Computed values

| Crystal | Symmetry | Case | Method | Remark | Result | lab value |
|---|---|---|---|---|---|---|
| orthorhombic Zr2TiN3(001) surface | Immm | slab thickness = 14.1 Å | PBEsol | - | surface energy γ 2.90 J/m^2 | - |
| GeSi2N4 | Cc | - | PBE | - | calculated widest DOS gap near the Fermi level EF 3.442 eV; calculated ε(lowest unoccupied) − ε(highest occupied) 3.442 eV | - |
| hexagonal ordered W0.25Mo0.75N | P-6m2 | - | PBE | - | average DOS within approximately ±0.4 eV of the Fermi level 0.409 states/eV per atom | - |
| rhombohedral ordered Sn0.2Si0.8C | R3m | - | HSE06@PBE | - | calculated widest DOS gap near the Fermi level EF 1.939 eV; calculated ε(lowest unoccupied) − ε(highest occupied) 1.939 eV | - |
| orthorhombic GaN | Cmc21 | +1.2% biaxial strain in the (11-20) plane | HSE06@PBE | - | calculated widest DOS gap near the Fermi level EF 3.178 eV; calculated ε(lowest unoccupied) − ε(highest occupied) 3.178 eV | unstrained GaN (hexagonal (C6v)): band gap = 3.5 eV (single crystal, direct) |
| CuAu-ordered GaAlAs2 | P-4m2 | neutral Ga-on-As antisite, 32-atom cell | LDA | doubtful | net spin magnetization integrated over the cell 0.121 Bohr magnetons; max. atomic spin moment ms 0.016 Bohr magnetons | - |
| 2H-WSSe | - | - | PBE0@PBE | - | calculated lowest direct band-gap energy E_dir 2.870 eV | WSSe (alloy, P63/mmc): optical gap = 1.77 eV (1 layer, micro-photoluminescence peak) |
| cubic Ni23B6 | Fm-3m | neutral nickel vacancy (next to 4 Ni), 29-atom supercell | PBE | - | max. atomic spin moment ms 0.458 Bohr magnetons | - |